HSE06@PBE gives SrSnHf2O6 (space group P4/mmm) a calculated band gap Eg of 4.2 eV.
PBEsol predicts that CuAu-I ordered GaInAs2 (space group P-4m2, #115) (+1% (001) biaxial strain) has a calculated band gap Eg of 0.0 eV. In the lab, Ga0.5In0.5As (alloy, F-43m) shows a band gap of 0.72 eV (polycrystal, 300 K, direct, n = 5e16 to 2.5e18 cm-3, photoconductivity).
LAK predicts that LiBSe2 (space group Cm, #8) (under 20 GPa pressure) has a calculated band gap Eg of 0.0 eV.
PBEsol predicts that a two-dimensional structure of sodium gallium iodide (NaGaI4) (in the NaAlI4 lattice) has a calculated band gap Eg of 0.9 eV.
PBEsol gives silver gold oxide (AgAu3O2) (space group R-3m, #166) a calculated band gap Eg of 0.8 eV.
PBEsol predicts that magnesium zinc oxide (Mg2ZnO3) (space group P-3m1, #164) (-2.4% (0001) biaxial strain) has a calculated band gap Eg of 3.1 eV.
r2SCAN gives hafnium vanadium oxide (HfVO4) (space group Pmc21, #26) (uniaxial [001] strain of +1%) a calculated band gap Eg of 0.0 eV.
HSE06@PBE gives calcium zirconium lead oxide (Ca2ZrPbO6) (space group P4/mmm, #123) a calculated band gap Eg of 3.4 eV.
PBE predicts that TaNb5N6 (space group Pmm2) has a calculated band gap Eg of 0.0 eV.
PW91 predicts that Tl2PdCl4 (space group P4/mmm) has a calculated band gap Eg of 1.1 eV.
GW (G0W0@PBE) gives zinc-blende GaSb (space group F-43m) a calculated band gap Eg of 1.0 eV. In the lab, it shows a band gap of 0.73 eV (zincblende, 300 K).
WC predicts that Hf2Zr2CN3 (space group Imm2, #44) (+2% (010) biaxial strain) has a calculated band gap Eg of 0.0 eV.
WC predicts that a sheet of SnO (-1% uniaxial strain along a shortest lattice vector) has a calculated band gap Eg of 3.0 eV.
PBE predicts that barium iron niobium oxide (Ba2FeNbO6) (space group P4/mmm, #123) (NSP calculation) has a calculated band gap Eg of 0.0 eV.
PBEsol gives yttrium scandium indium nitride (Y2Sc2InN5) (space group R3m, #160) (uniaxial [0001] strain of -1.5%) a calculated band gap Eg of 0.5 eV.
HSEsol gives InAl2P2As (space group P3m1, #156) (+3.38% shear deformation between [1-100] and [11-20]) a calculated band gap Eg of 1.1 eV.
optB88-vdW gives GaAlSeS (space group P3m1, #156) (+2.4% (0001) biaxial strain) a calculated band gap Eg of 1.1 eV.
PBE predicts that cuprite (Cu2O) (+2.4% (111) biaxial strain) has a calculated band gap Eg of 0.4 eV. Experimentally, unstrained Cu2O (Pn-3m) has a band gap of 2.17 eV (0 K, direct).
PBE0@PBE predicts that h-WO3 (space group P6/mmm, #191) (under 5 GPa pressure) has a calculated band gap Eg of 2.9 eV. Experiment gives WO3 (hexagonal, P6/mmm) a band gap of 2.74 eV (nanostructure, UV-vis diffuse reflectance).
r2SCAN gives cesium titanium fluoride (Cs2TiF6) (space group P-3m1, #164) ([1-100] axis strained by +2.4%, remaining dimensions unchanged) a calculated band gap Eg of 5.5 eV.
HSE06@PBE gives Pb3F5I (space group Cmc21) (+2.4% shear strain between [010] and [100]) a calculated band gap Eg of 3.9 eV.
PBEsol gives tin silicide (Sn5Si6) (space group C2/c, #15) (under 6 GPa pressure) a calculated band gap Eg of 0.0 eV.
WC gives Cu2H2OS (space group Pm, #6) ([010] axis strained by -2.4%, remaining dimensions unchanged) a calculated band gap Eg of 0.0 eV.
r2SCAN gives intermetallic Ca7La (space group P-6m2, #187) (-2% (0001) biaxial strain) a calculated band gap Eg of 0.0 eV.